| Compound | Space group | System | Method | Result | experiment |
|---|---|---|---|---|---|
| MgMnGe2O6 | R3, rhombohedral | start: HSE06 | DFT (HSE06) | HSE06 starting-point band gap for G0W0 3.81 eV | - |
| Pd5Al3 | Pbam, orthorhombic | - | r²SCAN with the coupling to phonons | r2SCAN Sommerfeld coefficient 8.34 mJ/(mol K²) | - |
| Sc20Zr7N26 | Fm-3m, cubic | - | r²SCAN | formation enthalpy -2.12 eV/atom | - |
| LiLa2Mg16 | R3m | - | r²SCAN | shear modulus 26 GPa; modulus of elasticity 64 GPa | - |
| WSe2 | C2/m, monoclinic | - | r²SCAN+rVV10 | formation enthalpy -0.52 eV/atom | WSe2 (P63/mmc): formation enthalpy = -190 kJ/mol, or -0.64 eV per atom (at 298 K) |
| Zn2Pt2HfO8 | Pnnm, orthorhombic | - | r²SCAN | theoretical density 9.23 g cm⁻³; energy above the lowest-energy combination of other phases 52 meV atom⁻¹; cohesive energy of the solid 4.97 eV/atom | - |
| Ti2NbWC4 | I-4m2, tetragonal | - | r²SCAN | magnetic moment per atom 0.00 μB per atom | - |
| Hg2W3MoSe6S2 | R-3m, rhombohedral | - | r²SCAN+rVV10 | formation enthalpy -0.60 eV/atom | - |
| Zr3As2Se2 | R-3m, rhombohedral | - | rev-vdW-DF2 | formation enthalpy -1.24 eV/atom | - |
| Ir2As(100) | Fm-3m, cubic | - | r²SCAN | work function 5.07 eV | - |
| ReB3 | P63/mmc, hexagonal | - | Meep, on r²SCAN | WGP extinction ratio at 193 nm 27.7 dB; transmission of the wire grid at 193 nm 29 % | - |
| BaHg3Po4 | I-42m, tetragonal | - | r²SCAN+rVV10 | formation enthalpy -0.42 eV/atom | - |